crystal  space group  case  measured  method  remark  result
La2YBiO4Te2  Amm2  -2% uniaxial strain along [010]  -  DFT (PBEsol)  -  directionally averaged hole effective mass (harmonic mean) 0.577 mₑ; E(ε) − E(0) 3.499 meV atom⁻¹; σ (uniaxial, tension positive) -2.702 GPa
PPbRb  No. 186  lattice parameters set to RbPbAs values  -  GW (G0W0 from PBE)  doubtful: the step to a band edge, which was taken from another method's bands, may not hold here  computed Eg 0.6 eV
Ga₈S₃Se₄Te  No. 156  biaxial ε∥ = -2.4%, (0001) plane  -  MS0  -  computed direct gap Eg,dir 0.533 eV
C12H10Cl2HgN2O4  P-1  -3% biaxial strain in the (001) plane  -  HSE06+D3  -  computed Eg 3.7 eV
AgBiSb2Te4  Pmmm  -  -  r2SCAN+D3(BJ)  -  energy relative to the I4/mmm ordering -4.874 meV atom⁻¹
InNi₉Sn₂  No. 187  -  -  AM05  -  electronic density of states near the Fermi level (within about 0.4 eV) 1.403 states/eV per atom; spin polarisation near the Fermi level -43.27 %; largest atomic spin magnetic moment 0.638 μB
Co₄NiRh  No. 156  -  -  DFT-LDA  -  electronic density of states near the Fermi level (within about 0.2 eV) 1.206 states/eV per atom; spin polarisation near the Fermi level -20.01 %; largest atomic spin magnetic moment 1.598 μB
CoCuPt₄Ru₂  No. 123  biaxial ε∥ = -1.5%, (001) plane  -  r2SCAN meta-GGA  -  electronic density of states near the Fermi level (within about 0.2 eV) 0.888 states/eV per atom; spin polarisation near the Fermi level -20.68 %; largest atomic spin magnetic moment 2.267 μB
AlSe  -  nanosheet, strained -1% along both in-plane axes  -  r2SCAN meta-GGA  -  average nearest-neighbor distance 2.438 Å; thickness excluding van der Waals radii 4.894 Å; smallest first-neighbour distance of selenium 2.438 Å; longest center-to-vertex distance in the Se coordination polyhedron 2.438 Å
Ag2Sn5  C2/m  on the lattice of Ag2In5  -  r2SCAN meta-GGA  doubtful  electronic density of states near the Fermi level (within about 0.2 eV) 0.395 states/eV per atom
Ir5Ni2Si2Ge2  P3m1  -  -  DFT (PBEsol)  -  E_form -0.3 eV atom⁻¹
AlCo₈Nb₂Ni  No. 156  -  -  DFT (PBEsol)  -  V/N 12 A^3/atom
CsCl-type AlRu  -  -  volume = 13.39 Å³/atom (diffraction)  AM05  -  V/N 13 A^3/atom
NbS₅Se₃Sn₃  No. 8  0.5 GPa  -  r2SCAN meta-GGA  -  longest center-to-vertex distance in the Nb coordination polyhedron 2.786 Å; ΔV/V -1.263 %
C₈H₆Se₂  No. 14  1.5 GPa  -  HSE06+D3(BJ)  -  computed Eg 3.0 eV
Mn5SeTe4  I-4m2  spins alternating (100) planes  -  HSE06 hybrid DFT  -  largest atomic spin magnetic moment 4.480 μB
Ga₂Li₂S₆Si  No. 9  -  -  DFT-LDA  -  computed direct gap Eg,dir 2.357 eV
U₂W  No. 139  -  -  HSE03  -  electronic density of states near the Fermi level (within about 0.2 eV) 1.641 states/eV per atom; average Fermi velocity 2.901 10⁵ m/s
In3Al2P4As  R3m  -  -  LAK  -  computed direct gap Eg,dir 1.759 eV
AlCa₂NbO₆  No. 12  -  -  HSE06 hybrid DFT  -  V/N 11 A^3/atom
WAu7  Fm-3m  -  -  mBEEF  doubtful: a missing or small moment may come from starting with too little spin, or none  electronic density of states near the Fermi level (within about 0.2 eV) 1.079 states/eV per atom
Ag₃As₂Cs₃  No. 166  -  -  MACE-MPA-0 (machine-learned potential)  without LO-TO splitting  maximum zone-center phonon frequency (no LO-TO splitting) 228 1/cm
La₂Mg  No. 139  -  -  LDA (VWN)  -  electronic density of states near the Fermi level (within about 0.2 eV) 1.278 states/eV per atom; average Fermi velocity 3.239 10⁵ m/s
AlCo₂Zr  No. 225  lattice parameters set to ZrCo₂Ga values  -  rev-vdW-DF2+SOC  -  electronic density of states near the Fermi level (within about 0.2 eV) 0.531 states/eV per atom; largest atomic spin magnetic moment 0.536 μB; maximum on-site orbital magnetic moment (absolute value) 0.016 μB
O₂Si  No. 182  -2.4% [0001] uniaxial strain  -  rigid-ion Morse (force field)  doubtful  E(ε) − E(0) 6.173 meV atom⁻¹; σ (uniaxial, tension positive) -4.817 GPa
Cs2PdF3I  Amm2  -  -  r2SCAN meta-GGA  -  E_form -2.1 eV atom⁻¹
As₃HgZn₄  No. 166  -  -  DFT (PBEsol)  -  mass density 7.160 g/cm³; average nearest-neighbor distance 2.562 Å; length of lattice vector a 4.088 Å; c 33.02 Å; avg. NN distance at the Hg site (6 neighbors) 3.043 Å
Co₃Fe₆Ni₂Pd  No. 123  -  -  SevenNet-0 (machine-learned potential)  -  arithmetic mean of the Voigt and Reuss shear moduli 44.39 GPa; Hill-averaged Young's modulus 118.6 GPa; single-crystal elastic constant C11 185.6 GPa; single-crystal elastic constant C12 43.38 GPa; single-crystal elastic constant C13 125.3 GPa; single-crystal elastic constant C33 193.1 GPa
BeTe₂Zn  No. 8  -  -  HSE06 hybrid DFT  doubtful: it includes the strain energy of another functional's geometry  energy relative to the Pna21 ordering 28.02 meV atom⁻¹
Ni7Ir  P4/mmm  -  -  r2SCAN meta-GGA  doubtful  V/N 11 A^3/atom
InN  No. 136  biaxial ε∥ = -1%, (001) plane  unstrained InN (P63mc): volume = 15.39 Å³/atom (diffraction)  HSE06 hybrid DFT  -  V/N 16 A^3/atom
Cs2HgSe2  C2/m  -1.2% biaxial strain in the (001) plane  -  DFT (PBEsol)  -  longest center-to-vertex distance in the Hg coordination polyhedron 2.429 Å; strain along the (001) plane normal 1.055 %